DFT results

| Crystal | Space group | Case | Theory | Result | lab value |
|---|---|---|---|---|---|
| Mo2B | I4/m | (001) surface | r2SCAN | surface energy 3.04 J/m² | - |
| AlAsO4 (aluminum arsenate) | Cmmm | - | HSEsol | volume 8.7 Å³ per atom | AlAsO4 (P3121): volume 13.68 Å³/atom (diffraction) |